Rb3NbTe4 (P-421c) was studied in r2SCAN+rVV10, where its cell volume per atom equals 42.1 Å^3/atom.
Within r2SCAN+rVV10, tetragonal BaPtH4 (I4/mcm, #140) is found to have an E_form of -0.53 eV per atom.
Within DFT-r2SCAN, orthorhombic KCu2VSe4 (Ama2, #40) is found to have a cell volume per atom of 24.8 Å^3/atom. Experiment gives it a volume of 24.37 Å³/atom (293 K, diffraction).
hexagonal Zr5CoPb3 (P63/mcm, #193) was studied in a learned potential, quasi-harmonic to first order, on a structure that the potential relaxed and DFT didn't, where its orientationally averaged coefficient of linear thermal expansion α at 300 K from a machine-learned interatomic potential equals 10.3 ppm/K, its average coefficient of linear thermal expansion between 300 and 1000 K from a machine-learned interatomic potential equals 10.5 ppm/K, its average Grüneisen parameter at 300 K from a machine-learning potential equals 1.83, its αV KT (300 K, ML potential) equals 3.44 MPa/K, its a-axis CTE at 300 K (MLIP) equals 6.6 ppm/K and its b-axis CTE at 300 K (ML potential) equals 6.6 ppm/K.